tetragonal ordered Ga₀.₈Al₀.₂N in I-4, #82 by HSE06@PBE → calculated band gap 3.51 eV [lab value: Ga0.8Al0.2N (alloy, P63mc): optical gap 3.88 eV (film, 298 K, n-type, on sapphire, transmission cut-off near 320 nm, optical transmission)]
chalcopyrite CdGeAs2 in I-42d, (110) surface, 8.6 Å film by BLYP → calculated band gap 0.64 eV [lab value: bulk CdGeAs2 (I-42d): band gap 0.56 eV (295 K, infrared transmission)]